Computed values

Formula & Space group & Case & Functional & Result & expt. \\
\hline
tetragonal Ir$_3$Si & #140 & - & isotropic Eliashberg theory in PBEsol & isotropic Eliashberg T$_c$ 1.0 K & - \\
tetragonal AlBeRe$_3$Si$_4$ & #129 & - & DFT (LDA) & inverse absorption coefficient α⁻¹ at 30.4 nm from time-dependent density functional theory 69.3 nm; inverse absorption coefficient α⁻¹ at 58.4 nm from time-dependent density functional theory 10.9 nm; 30.4 nm reflectivity calculated with time-dependent DFT 0.34 %; 58.4 nm reflectivity calculated with time-dependent DFT 43.7 % & - \\
rhombohedral BrH$_4$I$_3$ & #146 & - & r2SCAN+rVV10 & V$_{zz}$(I) 93.38 10²¹ V/m²; η$_Q$(I) 0.11; highest ¹²⁷I nuclear quadrupole resonance (NQR) frequency 464.9 MHz & - \\
orthorhombic O$_5$TeTh & #71 & - & DFT (r2SCAN) & net magnetic moment μ 0.00 μ_B/atom & - \\
CaNi2P2 & I4/mmm & - & DFT (r2SCAN) & intrinsic (phonon-limited) resistivity along the easy transport direction at room temperature 9.62 μΩ-cm; electrical resistivity anisotropy ratio (max/min) 1.91; Ziman resistivity ρ$_e$-ph at T = 77 K (r²SCAN) 1.79 μΩ-cm; r2SCAN phonon-limited TCR at room temperature 0.383 % per K; Drude relaxation time at room temperature (r2SCAN) 15.7 fs; unscreened plasma frequency ω$_p$ from the r²SCAN functional 4.70 eV & - \\
orthorhombic ScSn$_4$ & #63 & wavelength: 633, thickness: 10 & DFT-PBEsol & b* 2; C* value in CIELAB colour space 4; solar absorptance of a flat surface 24 %; light transmittance τ$_v$ of a layer of thickness 10 nm under daylight illumination 19 %; hyperbolic window width ΔE 0.00 eV; reflectance contrast between polarisations at 633 nm 2 points & - \\
Li2TiCl6 & C2/m & - & r2SCAN+rVV10 & cell volume per atom 21.1 Å^3/atom & - \\
NiAs-type scandium monotelluride & - & - & DFT-PBEsol & bulk resistivity at room temperature 46.5 μΩ-cm & - \\
tetragonal Os$_2$PrSi$_2$ & #139 & - & PBEsol, at 300 K with vibrations & vibrationally corrected PBEsol equilibrium volume at room temperature 17.33 Å^3/atom & volume 17.20 Å³/atom (diffraction) \\
cubic strontium hydride & #225 & - & GLLB-SC & calculated GLLB-SC direct–fundamental gap difference 1.70 eV & - \\
orthorhombic ClInSeSn & #31 & - & DFT (r2SCAN) & CBM effective mass 0.21 m₀ & - \\
cubic Ga$_3$U & #221 & - & DFT (r2SCAN) & calculated electronic band gap 0.00 eV & band gap 0 eV (a metal, no gap) \\